Simulation summary

We ran HSE06 on intermetallic Mn2Al (I4/mmm) ((110) biaxial strain, ε = +0.5%) and found that its volume is 11.2 Å³ per atom.

We ran PET-OMat-S (machine-learned potential) on the palladium platinum selenide PdPt3Se8 (R-3) ((0001) biaxial strain, ε = +1.6%) and found that its volume is 20.6 Å³ per atom.

We ran r2SCAN on the magnesium vanadium oxide MgVO3 (Cmcm) and found that its volume is 13.9 Å³ per atom. Experiment gives MgVO3 (Cmmm) a volume of 13.88 Å³/atom (diffraction).

We ran PET-OMat-S (machine-learned potential) on the lead germanide PbGe3 (P-4m2) and found that its volume is 28.5 Å³ per atom.